Calculated properties

Mg2 Se4 Te1 Zn3 in Imm2, No. 44
functional: r2SCAN+D4
electron effective mass: 0.16 m_e

Nb1 Zn6 Zr1 in P4/mmm, No. 123
functional: GAM
volume: 16.4 Å³/atom

C1 Hf3 O2 in Immm, No. 71, +1% biaxial strain in the (001) plane
functional: r2SCAN meta-GGA
volume: 12.2 Å³/atom

Ba1 Ge2 Rh2 in I4/mmm, No. 139, on the lattice of BaAg2Ge2
functional: BEEF-vdW
computed band gap: 0.00 eV

vaesite (NiS2)
functional: r2SCAN meta-GGA
density: 4.663 g/cm³
mean distance to the nearest neighbour: 2.157 Å
lattice constant a: 5.593 Å
mean distance from the Ni site to its 6 nearest neighbours: 2.357 Å
experiment: density 4.45 g/cm³ (pycnometry), a = 5.68 Å (cubic)

Au7 Zn1 in Fm-3m, No. 225
functional: DFT (PBEsol)
lowest optical phonon at the zone centre (negative if imaginary): 29.82 cm⁻¹
electron-phonon coupling constant λ: 0.309
electrons' mean free path at 300 K: 13.89 nm

alpha-N in Pa-3, No. 205, at 1 GPa
functional: r2SCAN+D3(BJ)
remark: without LO-TO splitting
highest zone-center phonon: 2421 cm-1
experiment: N2 (Pa-3) at ambient pressure: highest zone-centre phonon 2328 cm⁻¹ (Raman)

As2 Ga3 In1 P2 in P3m1, No. 156
functional: HSE06 hybrid DFT
remark: without LO-TO splitting
highest zone-center phonon: 372 cm-1

Ga5 P4 Sb1 in R3m, No. 160, at 3 GPa
functional: GW (G0W0 from r2SCAN)
remark: doubtful
computed band gap: 0.74 eV

Cu8 Pd1 Pt1 in P4/m, No. 83
functional: DFT (PBEsol)
computed band gap: 0.00 eV

Eu6STe5 in C2/m
functional: MACE-MPA-0 (machine-learned potential)
remark: without LO-TO splitting
highest zone-center phonon: 169 cm-1

F6 Hg1 Na3 in R3, No. 146
functional: HSE12s
remark: doubtful: the average over energy may be far from the value at the Fermi level itself, and can even change the other way
density of states within about 0.2 eV of the Fermi level: 0.995 states/eV per atom